crystal	symmetry	case	theory	result	experiment
BaScPt2Zn	I-4m2	-	DFT (PBEsol)	resistivity times mean free path, ρλ (in the basal plane) 21.54 10⁻¹⁶ Ω m²; resistivity times mean free path, ρλ (along c) 15.75 10⁻¹⁶ Ω m²; Poisson's ratio (Hill average) 0.363; longitudinal speed of sound in a polycrystal 3.509 km/s; transverse speed of sound in a polycrystal 1.628 km/s; elastic Debye temperature 196.1 K	-
monoclinic SrO₂	C2/c	-	PET-OMAD-S (machine-learned potential)	volume 14.7 Å³ per atom	SrO2 (I4/mmm): volume = 13.76 Å³/atom (diffraction)
CsScO2	P63/mmc	-	DFT (PBEsol)	elastic Debye temperature 413.7 K	-
rhombohedral Ba₂NF	R3̄m	+0.8% biaxial strain parallel to (0001)	DFT (r2SCAN)	lattice constant a 4.026 Å; lattice constant c 19.76 Å; density 5.524 g/cm³; mean distance to the nearest neighbour 2.808 Å; shortest distance from N to its first shell of neighbours 2.764 Å; longest distance from N to its first shell of neighbours 2.764 Å	-
cubic Al₅CuO₈	F4̄3m	-	PBEsol+D3(BJ)	mean electron effective mass 0.38 electron masses	-
rhombohedral Mg₃Cd₂S₂Te₃	R3m	-1% biaxial strain parallel to (0001)	DFT (r2SCAN)	energy relative to the unstrained cell 1.479 meV/atom; mean in-plane stress, positive in tension -0.800 GPa	-
orthorhombic AgRuW₂	Cmmm	-	DFT (r2SCAN)	formation energy 0.47 eV per atom	-
hexagonal close-packed Pd	-	-	DFT (PBEsol)	density 12.09 g/cm³; mean distance to the nearest neighbour 2.718 Å; lattice constant a 2.718 Å; lattice constant c 4.569 Å; mean distance from the Pd site to its 12 nearest neighbours 2.745 Å	Pd (cubic, Fm-3m): density = 12 g/cm³ (293 K)